stannite CuZn2InS4 in I-42m, +2.4% uniaxial strain parallel to [110]
functional: PBEsol+D3(BJ)
computed bandgap: 1.0 eV

AlAs in P4_2/mnm
functional: SCAN+rVV10
computed bandgap: 1.7 eV
lab value: AlAs (F-43m): band gap 2.16 eV (approximate)

LaMoNAs in P4/nmm, on the lattice of LaRuNAs
functional: HSE06 hybrid DFT
computed bandgap: 0.0 eV

Be4CdTe5 in I-4m2, +0.8% uniaxial strain parallel to [001]
functional: GGA-PBEsol
computed bandgap: 1.7 eV

YMoC2 in P6_3/mmc
functional: HSE12+SOC
computed bandgap: 0.0 eV

CuInSiS4 in I-4, +1% biaxial strain in the (001) plane
functional: HSE06 hybrid DFT
computed bandgap: 2.7 eV

Ca3HfZr2Bi6 in C2/m
functional: DFT-LDA
computed bandgap: 0.0 eV

Cs2RbInF6 in Fm-3m
functional: r2SCAN meta-GGA
computed bandgap: 6.4 eV

orthorhombic CaGeO3 perovskite
functional: HSE06 hybrid DFT
computed bandgap: 3.9 eV

Ba2Cu3AgO4 in C2/m, pressure: 4.5 GPa
functional: HSE06 hybrid DFT
computed bandgap: 2.9 eV

Sn3PbO6 in R3
functional: HLE17
computed bandgap: 1.8 eV

Cd5SSe3Te in R3m
functional: r2SCAN meta-GGA
computed bandgap: 0.4 eV

MgNbVO2F8 in Cm
functional: DD-PBE0
computed bandgap: 7.6 eV

half-Heusler CuMgBi in F-43m, pressure: 3 GPa
functional: HSE06 hybrid DFT
computed bandgap: 0.0 eV

VPd2Au in P4/mmm, -1.5% uniaxial strain parallel to [100]
functional: HISS+SOC
computed bandgap: 0.0 eV

Pb2TiNbO6 in P4/mmm, -1% biaxial strain parallel to (001)
functional: GGA-PBEsol
computed bandgap: 0.0 eV

Sr2Ca2Mg2SbAsP2 in Cm
functional: HISS
computed bandgap: 1.8 eV

NaSnP in P3m1
functional: ωB97X
computed bandgap: 5.4 eV
lab value: NaSnP (P63mc): band gap 0.95 eV (powder, diffuse reflectance)

BaZn in P4/mmm, keeping the BaMg lattice
functional: GGA-PBEsol
computed bandgap: 0.0 eV

Sn2P2Te5 in P-3m1, keeping the Ge2P2Te5 lattice
functional: DFT-LDA
computed bandgap: 0.0 eV

Ti2WAl3 in P-3m1
functional: DFT-LDA
computed bandgap: 0.0 eV

IrAl3 in Cmcm
functional: HSE06 hybrid DFT
computed bandgap: 0.0 eV

LaNiZnGa2 in I-4m2
functional: GGA-PBEsol
computed bandgap: 0.0 eV

CoNi5 in Cmmm
functional: HSE06 hybrid DFT
computed bandgap: 0.0 eV